Simulation summary

Sc8As4S3 (C2/m, monoclinic) was studied in HSE, where its DOS within ~0.4 eV of EF equals 0.338 states/eV per atom. A Hf substitutional on Sc (11-fold site) in Sc6RuP2 (P31m, trigonal) (1 in 18) was studied in HSE, where its DOS within ~0.4 eV of EF equals 0.557 states/eV per atom. Within r2SCAN+rVV10, a Cr substitutional on vanadium in A15 V3Si (Pm-3n, cubic) (4.17% Cr) (remark: doubtful: the cells may differ in a second way, such as a distortion that only some of them made, so their differences needn't come from the stated change) is found to have a DOS within ~0.4 eV of EF of 1.141 states/eV per atom. fluorite-type AuIn2 was studied in r2SCAN+D3(BJ) (remark: doubtful), where its DOS within ~0.4 eV of EF equals 0.294 states/eV per atom. A Pd substitutional on Rh in Mg3TiRh4 (P4/mmm, tetragonal) (1 in 16) was studied in MS-PBEl, where its DOS within ~0.4 eV of EF equals 0.364 states/eV per atom. Ni substituting for Ge in Hf2Ge (I4/mcm) (1 in 8) was studied in r²SCAN, where its DOS within ~0.4 eV of EF equals 0.620 states/eV per atom. Within GGA-PBEsol, a Fe substitutional on Cu in TiCuAl4 (I4/mmm, tetragonal) (1 in 4) is found to have a DOS within ~0.4 eV of EF of 0.838 states/eV per atom, a spin polarization near EF of -3.80 %, a cell spin magnetic moment of 0.738 Bohr magnetons and a largest local magnetic moment (spin contribution) of 0.759 Bohr magnetons. Within GGA-PBEsol, a Sn substitutional on In (9-fold site) in La3NiIn5 (P31m, trigonal) (1 in 15) is found to have a DOS within ~0.4 eV of EF of 0.594 states/eV per atom. Ti2WCr3 (P4/mmm, tetragonal) was studied in GGA-PBEsol, where its DOS within ~0.4 eV of EF equals 1.288 states/eV per atom, its spin polarization near EF equals -7.93 % and its largest local magnetic moment (spin contribution) equals 0.604 Bohr magnetons. A Li substitutional on Si (site 2 of 3) in Mg9Si5 (P6_3/m, hexagonal) (1 in 10) was studied in HISS, where its DOS within ~0.4 eV of EF equals 0.175 states/eV per atom. A neutral vacant Se site (site 3 of 4) in NaTi5Se8 (C2/m, monoclinic) (28-atom cell) was studied in MS0, where its DOS within ~0.4 eV of EF equals 0.639 states/eV per atom. Within GGA-PBEsol, TiFe4Zn (F-43m, cubic) (remark: doubtful) is found to have a DOS within ~0.4 eV of EF of 0.794 states/eV per atom, a spin polarization near EF of 3.82 % and a largest local magnetic moment (spin contribution) of 1.592 Bohr magnetons. Within HSE, Fe substituting for Cu (next to 3 In and 6 Y) in YCuIn (P31m) (1 in 9) is found to have a DOS within ~0.4 eV of EF of 0.379 states/eV per atom, a spin polarization near EF of -0.88 %, a cell spin magnetic moment of 2.057 Bohr magnetons and a largest local magnetic moment (spin contribution) of 2.919 Bohr magnetons. Experimentally, Ni (Fm-3m) has an ordered moment of 0.62 μB (for Ni, neutron scattering). Within GGA-PBEsol, Ni is found to have a DOS within ~0.4 eV of EF of 1.484 states/eV per atom, a spin polarization near EF of -67.96 % and a largest local magnetic moment (spin contribution) of 0.675 Bohr magnetons. The neutral C self-interstitial in NbW3Mo2C3 (P3m1, trigonal) (36-atom cell) was studied in r²SCAN, where its DOS within ~0.4 eV of EF equals 0.438 states/eV per atom. A Zr substitutional on Ca in CaMgY2 (P4mm, tetragonal) (1 in 8) was studied in HSE, where its DOS within ~0.4 eV of EF equals 1.053 states/eV per atom.